Calculated properties

1. ilmenite-type CaSnO3: r2SCAN calculated bandgap energy 3.79 eV [observed: band gap 4.4 eV (powder, optical absorption)]
2. Ta3BC2 (#59): r2SCAN G 199.4 GPa, modulus of elasticity in tension 494 GPa
3. AcAgS2 (#166): r²SCAN+rVV10 net magnetic moment μ 0.00 μB per atom
4. HfOs (Pm-3m): r2SCAN G 131 GPa, modulus of elasticity in tension 332 GPa